DFT results

| Compound | Symmetry | System | Method | Remark | Result | experiment |
|---|---|---|---|---|---|---|
| TaRuCuPt | Pmmm | - | HSE06 hybrid DFT | - | calculated VBM–CBM gap 0.0 eV | - |
| C6H2B2Cl2S4 | P-1 | at 2 GPa | HSE06+D3 | - | calculated VBM–CBM gap 3.7 eV | - |
| BaAg2HfSe4 | I222 | - | PET-OMAD-S (machine-learned potential) | - | average volume per atom 27 Å^3/atom | - |
| Zr2SnSiO8 | Imm2 | - | SevenNet-0+D3(BJ) (machine-learned potential) | - | average volume per atom 12 Å^3/atom | - |
| BaCaSnO4 | Cmc21 | - | GAM | - | me* 0.44 m₀ | - |
| PbMgS2 | P3m1 | at 2 GPa | GLLB-SC | - | hole conductivity effective mass (directional harmonic mean) 0.676 m₀ | - |
| SrCuSF | P4/nmm | - | GW (G₀W₀@r²SCAN) | - | calculated lowest direct band-gap energy E_dir 2.768 eV | band gap 3.1 eV |
| BaGa2Se2Te2 | Cccm | - | HSE06 hybrid DFT | without LO-TO splitting | highest optical phonon frequency at Γ 267 cm-1 | - |